* HfMnIr2 (Fm-3m): HSE06 total magnetic moment per atom 1.25 Bohr magnetons per atom
* Fe2CoPd3(110) (P4/mmm, No. 123), film thickness 7.5 Å: v2-sregTM total magnetic moment per atom 1.53 Bohr magnetons per atom
* Ti2Ag3(110) (P4/nmm, No. 129), film thickness 9.4 Å: PBEsol total magnetic moment per atom 0.24 Bohr magnetons per atom
* MoO2(110) (Fm-3m, No. 225), film thickness 8.7 Å: TASK total magnetic moment per atom 0.67 Bohr magnetons per atom
* La2CoNiO6(11-20) (R-3, No. 148), film thickness 10.9 Å: r2SCAN total magnetic moment per atom 0.40 Bohr magnetons per atom
* FePt2Ni(100) (I-4m2, No. 119), film thickness 5.6 Å: PBEsol total magnetic moment per atom 1.12 Bohr magnetons per atom
* MnAu2Sn6(001) (Immm, No. 71), film thickness 14.3 Å: PBEsol total magnetic moment per atom 0.24 Bohr magnetons per atom
* Cs2SrMnBr6(10-10) (P-3m1, No. 164), film thickness 20.0 Å: PBEsol total magnetic moment per atom 0.50 Bohr magnetons per atom
* ThCr2Si2-type NpFe2Ge2: LDA total magnetic moment per atom 0.57 Bohr magnetons per atom
* FeCoPt(110) (I4mm, No. 107), film thickness 3.8 Å: PBEsol total magnetic moment per atom 1.80 Bohr magnetons per atom
* NaCrSe2 (R3m): rMS-RPBEl total magnetic moment per atom 0.75 Bohr magnetons per atom; vs experiment: NaCrSe2 (R-3m): saturation moment per atom 0.75 μB (single crystal, in a saturating field, 2 K, SQUID magnetometry)
* ZrRuFeSn(110) (F-43m, No. 216), film thickness 8.9 Å: BEEF-vdW total magnetic moment per atom 0.20 Bohr magnetons per atom
* CsCl-type NpAs (Pm-3m), (110) surface, 7.3 Å film: r2SCAN total magnetic moment per atom 2.01 Bohr magnetons per atom
* NiAg2Cu4 (R3m), (11-20) surface, 4.0 Å film: r2SCAN+rVV10 total magnetic moment per atom 0.10 Bohr magnetons per atom
* Zr5Fe4Co(110) (P4/mmm, No. 123), film thickness 8.8 Å: r2SCAN total magnetic moment per atom 0.47 Bohr magnetons per atom
* VRu3Ge2(101) (P4/mmm, No. 123), film thickness 8.5 Å: HSE12 total magnetic moment per atom 0.10 Bohr magnetons per atom